Computed values

La2MnSb4 [P-4m2] was studied in r2SCAN, where its maximum on-site magnetic moment equals 4.11 Bohr magnetons, its volume magnetization μ0M equals 0.26 T, its magnitude of the spin polarisation P at the Fermi energy equals 37 % and its energy gain of the FM state over the most stable alternative spin configuration equals 5 meV per magnetic atom.

CaMnSe2 [R-3m, no. 166] was studied in r2SCAN+rVV10, where its shear modulus equals 36 GPa and its E-modulus equals 91 GPa.

AgCd2AlTe4 [I-42m, no. 121] was studied in r2SCAN+rVV10, where its heat of formation equals -0.46 eV per atom.

ThOTe [P4/nmm, no. 129] was studied in r2SCAN, where its atomic volume equals 24.4 Å3/atom. When it is measured, the volume is 21.47 Å³/atom (diffraction).

A (010)-oriented surface of AgCd2GaSe4 [Cm, no. 8] was studied in HSE06, as a correction to r2SCAN+rVV10, where its ionization potential from the HSE06 hybrid functional equals 5.62 eV and its E_vac − E_CBM (HSE06, most stable face) equals 4.91 eV.

Within r2SCAN+rVV10, Li2GeTe3 [Cmc21] is found to have a flatness of the Wulff polyhedron of 1.08, a Wulff area fraction of the main facet family of 27 % and a weighted surface energy of the Wulff shape of 0.33 J m⁻².

Mg2Sn3O8 [P6_3mc, no. 186] was studied in r2SCAN, where its shear modulus equals 63 GPa and its E-modulus equals 163 GPa.

Within r2SCAN+rVV10, Mg24Zn7CrTe32 [P-42m, no. 111] (remark: the magnetic order is undecided) is found to have a magnetization M of 0.06 μB/atom.

Pt2CrTaO8 [Immm] was studied in r2SCAN+U, where its atomic volume equals 10.9 Å3/atom.

Within HSE06, as a correction to r2SCAN+rVV10, a (001)-oriented surface of Sb8Se3S9 [P-1, no. 2] (atoms: as cut) is found to have an ionization potential from the HSE06 hybrid functional of 5.57 eV and a depth of the HSE06 conduction band minimum below the vacuum level of 3.95 eV.

Within G₀W₀@r2SCAN, CsSb4O6I [P6/mmm, no. 191] is found to have a calculated QP gap at the G0W0 level of 4.19 eV.

Within r2SCAN, Ti3Co20B6 [Fm-3m] is found to have an elongation ratio of the Wulff shape of 1, a flatness of the Wulff polyhedron of 1, a weighted surface energy of the Wulff shape of 2.764 J m⁻², a formation energy of a 5 nm nanoparticle of -0.062 eV per atom and a sphericity of the Wulff shape of 0.98.

Within r2SCAN, Ta6C5 [C2/m, no. 12] is found to have a shear modulus of 173 GPa and an E-modulus of 433 GPa.

HeLu2Hf2O7 [Fd-3m, no. 227] was studied in r2SCAN, where its heat of formation equals -3.31 eV per atom.

Within r2SCAN, β-Li2SnO3 (remark: without LO-TO splitting) is found to have a highest optical phonon frequency at Γ of 645 cm^-1.

A (101)-oriented surface of tetragonal YOF [P4/nmm, no. 129] was studied in r2SCAN+rVV10, where its semi-local DFT electron affinity (EA) equals 0.95 eV and its ionization potential (semilocal DFT) equals 6.46 eV.

Within HSEsol, Cu3SnP7 [P2_1/m, no. 11] is found to have an atomic volume of 17.2 Å3/atom.

The (110) surface of Fe9Co7 [Pm-3m] was studied in RPBE, where its E_ads(H) from RPBE equals -0.48 eV.

Sc3MoN4 [I-43m, no. 217] was studied in r2SCAN+rVV10, where its heat of formation equals -1.88 eV per atom.

Within r2SCAN+rVV10, a Va(Cd)[0] center in Cd5In2Se8 [I-4m2, no. 119] is found to have a change in net spin moment caused by a single vacancy of 0.00 Bohr magnetons.

Within r2SCAN, Cu3Cl4 [I-42m] is found to have an elongation ratio of the Wulff shape of 1, a flatness of the Wulff polyhedron of 1.036, a Wulff area fraction of the main facet family of 33 %, a weighted surface energy of the Wulff shape of 0.19 J m⁻², a formation energy of a 5 nm nanoparticle of -0.661 eV per atom and a sphericity of the Wulff shape of 0.96.

Within r2SCAN, a (121)-oriented surface of Ag4Ge [I4/m, no. 87] (remark: on (121), next to Ag) is found to have a ΔE‡_diss from H2(g) (r²SCAN) of 1.032 eV, an EFS(H2 dissociation, adjacent fragments, r²SCAN) of 0.14 eV and a DFT-r2SCAN transition-state energy for bond cleavage in H2 of 1.03 eV.

CuGePSe [Pca2_1, no. 29] was studied in r2SCAN+rVV10, with faces that a learned potential relaxed and DFT didn't, where its formation energy of a 5 nm nanoparticle from MLIP-relaxed slabs (no DFT relaxation) equals -0.102 eV per atom.

In2SbSe [P4/mmm, no. 123] was studied in r2SCAN+rVV10, where its shear modulus equals 33 GPa and its E-modulus equals 83 GPa.